DFT (PBE) predicts that the (110) surface of chalcopyrite CuInS2 (I-42d) (7.9 Å film) has an electron affinity of 4.4 eV. Experiment gives CuInS2 (chalcopyrite, I-42d) an electron affinity of 4.04 eV.
DFT-LDA predicts that NiAuSn8 (C222) (remark: doubtful: it includes the strain energy of another functional's geometry) has an energy of formation of -0.1 eV per atom.
rev-vdW-DF2 gives SSe3W2 (P2/m) (remark: doubtful: it includes the strain energy of another functional's geometry) an energy of formation of -0.6 eV per atom.
PBE+D3(BJ) gives a sheet of Sb2Se2Te (R-3m) (1 layer) a cleavage energy of 0.4 J/m².
PBE+D3(BJ) gives a two-dimensional crystal of NbSe2 (P6_3/mmc) (5 layers thick) a theoretical band gap of 0.0 eV. In the lab, bulk NbSe2 (P63/mmc) shows a band gap of 0 eV (a metal, no gap).
PBE+D3(BJ) gives GaInO3 (0001) (R-3) (19.1 Å thick film) an ionization potential of 6.2 eV.
DFT (PBEsol) gives Ba2CaMoO6 (110) (Fm-3m) (11.8 Å thick film) an electron affinity of 2.9 eV.
HSE06 hybrid DFT predicts that a two-dimensional crystal of In4S3Te (remark: doubtful: it includes the strain energy of another functional's geometry) has an energy of mixing from InS and InTe as such sheets of 7.391 meV/atom.
DFT (PBEsol) gives a neutral Hf antisite on the Zr site (Hf_Zr) (8-fold site) in HfO8TiZr2 (I-4) (simulation box of 24 atoms) a theoretical widest gap near the Fermi level of 3.369 eV and a theoretical gap between filled and empty levels of 3.369 eV.
HSE06@PBE predicts that Ge2N4Si (P2_1/m) has a theoretical smallest direct gap of 4.513 eV.
DFT (PBEsol) predicts that Al6CoPt3 (P3m1) has a density of states within about 0.4 eV of the Fermi level of 0.320 states/eV per atom.
DFT (PBE) predicts that K2TaBiO6 (Fm-3m) has a shear modulus (Hill average) of 94.91 GPa, a Young's modulus (Hill average) of 230.0 GPa, a highest zone-centre vibration of the computed cell of 782.5 cm⁻¹, a Poisson's ratio (Hill average) of 0.212, a longitudinal speed of sound in a polycrystal of 6.238 km/s and a transverse speed of sound in a polycrystal of 3.772 km/s.
HSE06+D3(BJ) gives a neutral S antisite on the Bi site (S_Bi) in BiNaS2 (R-3m) (simulation box of 28 atoms) (remark: doubtful) a theoretical widest gap near the Fermi level of 1.000 eV. As measured, BiNaS2 (alloy, Fm-3m) has a band gap of 1.4 eV (nanostructure, optical absorption).
DFT (PBE) gives rock-salt BiY (001) (6.3 Å thick film) a surface energy of 0.5 J/m².
AM05 predicts that a neutral Nb self-interstitial (Nb_i) in LiNaNb2O6 (R3) (supercell size: 40 atoms, reference: pure elements) (remark: doubtful: it includes the strain energy of another functional's geometry) has a defect formation energy of 2.4 eV.
DFT (PBEsol) predicts that a neutral O interstitial in MoN (P63/mmc) (32-atom cell, N-rich) has a defect formation energy of 3.2 eV.